DFT-PBEsol predicts that Nb4Al (space group Fmmm, No. 69) (+1.5% [001] uniaxial strain) has an average volume per atom of 17.2 Å³/atom. CHGNet 0.3.0 (machine-learned potential) predicts that ZrB12 (zirconium dodecaboride) (space group Fm-3m, No. 225) ((111) in-plane biaxial strain of +2.4%) (remark: without LO-TO splitting) has a highest phonon wavenumber at q = 0 (without LO–TO splitting) of 939 cm^-1. Measurements on unstrained ZrB12 (Fm-3m) find a highest zone-centre phonon of 1090 cm⁻¹ (single crystal, polarised Raman scattering). DFT-PBEsol gives La4AsPTe2 (space group Pmm2, No. 25) ((001) in-plane biaxial strain of -2%) a N(E) within ~0.2 eV of EF of 0.342 states/eV per atom, an energy relative to the unstrained structure of 9.449 meV atom⁻¹ and a half-trace of the in-plane stress tensor (compression negative) of -2.628 GPa. PBEsol+SOC gives MgCoCu2B (space group P4/mmm, No. 123) a calculated energy gap of 0.00 eV.